- Al2Mo3O12 [P21/c]: r2SCAN+D3 (remark: D3 may have made this false) theoretical VBM–CBM gap 4.26 eV
- Cu$_2$Y [Imma]: HSEsol B$_0$ 86 GPa
- rock-salt thorium nitride [Fm$\bar{3}$m]: optB88-vdW volume per atom 17.4 Å^3/atom; vs expt.: volume 17.01 Å³/atom (diffraction)
- LaNiC2 [Amm2]: LAK length of lattice vector a 4.051 Å, lattice parameter b 4.580 Å, length of lattice vector c 6.234 Å; vs expt.: a = 3.96, b = 4.564, c = 6.203 Å (orthorhombic Amm2, powder XRD, on the paper's own axes)
- Tl$_2$TeBr$_6$ [P4/mnc]: vdW-DF-cx theoretical minimum vertical gap between the valence and conduction bands 2.17 eV; vs expt.: optical gap 2.06 eV (optical)
- OsTe2 [Pa-3]: r2SCAN+D4 E$_f$ -0.16 eV/atom
- C-type gadolinium sesquioxide: r2SCAN+rVV10 length of lattice vector a 10.768 Å; vs expt.: a = 10.813 Å
- antifluorite rubidium(I) oxide [Fm$\bar{3}$m]: LAK volume per atom 25.8 Å^3/atom; vs expt.: volume 25.52 Å³/atom (diffraction)
- Ag$_2$GeS$_3$ [Cmc2$_1$]: optB88-vdW length of lattice vector a 11.846 Å, lattice parameter b 7.064 Å, length of lattice vector c 6.544 Å; vs expt.: a = 11.791, b = 7.079, c = 6.344 Å (diffraction, on the paper's own axes)
- D03 triiron silicide: revPBE+D3 isotropic shear modulus 116 GPa, aggregate Young's modulus 297 GPa, effective isotropic Poisson ratio 0.280, stiffness matrix element C11 311 GPa, stiffness matrix element C12 182 GPa, stiffness matrix element C13 182 GPa; vs expt.: shear modulus 88 GPa (experimental value quoted from Rausch and Kayser), Young's modulus 203.07 GPa, C11 232 GPa (single crystal, 293 K, ultrasonic), C12 156 GPa (single crystal, 293 K, ultrasonic)
- spinel cadmium dichromium tetraoxide: revPBE (remark: the highest of several) ω$_{LO}$(q → 0) 606 cm-1
- KYTe$_2$O$_6$ [Pnma], single point on the r2SCAN geometry: PBE0 theoretical minimum vertical gap between the valence and conduction bands 4.97 eV
- gamma-tritin tetranitride: HSE06+D3 theoretical VBM–CBM gap 2.02 eV; vs expt.: band gap 1.55 eV (γ, spinel)
- vacancy-ordered double perovskite dicesium tin hexaiodide: r2SCAN+rVV10 theoretical minimum vertical gap between the valence and conduction bands 0.26 eV
- paraelectric antimony sulphoiodide: vdW-DF2 theoretical minimum vertical gap between the valence and conduction bands 1.56 eV; vs expt.: smallest direct gap 1.88 eV (paraelectric, along c, 298 K, E parallel to c, absorption edge)
- FeB-type NiY: DFT-PBEsol E$_f$ -0.43 eV/atom